DFT (r2SCAN) predicts that LiCo2GaO4 (I-42m) (remark: not the ground state) has a calculated band-gap energy of 0.89 eV.
hybrid DFT (HSE06) gives Al4BNP4 (R3m, No. 160) a calculated band-gap energy of 1.24 eV.
hybrid DFT (HSE06) predicts that As2Ga3N (I-4m2, No. 119) (+1% biaxial strain in the (001) plane) has a calculated band-gap energy of 0.34 eV.
hybrid DFT (HSE06) predicts that GaO4Ta (C2/m, No. 12) has a calculated band-gap energy of 5.85 eV. Experiment gives GaO4Ta (P2/c) a band gap of 4.61 eV (powder, diffuse reflectance).
DFT (LDA) predicts that Ge3NiPd2Ti3 (Amm2, No. 38) (+4.5% uniaxial strain along [100]) has a calculated band-gap energy of 0.00 eV.
SOGGA predicts that NaAgGa2Te4 (I-4) has a calculated band-gap energy of 0.75 eV.
DFT (r2SCAN) predicts that AgAl2C2Cl8CuO2 (P1, No. 1) has a calculated band-gap energy of 3.91 eV.
LDA+SOC predicts that NiPt (R-3m, No. 166) has a calculated band-gap energy of 0.00 eV. Experimentally, Pt0.5Ni0.5 (alloy, disordered fcc, Fm-3m) has a band gap of 0 eV (a metal, no gap).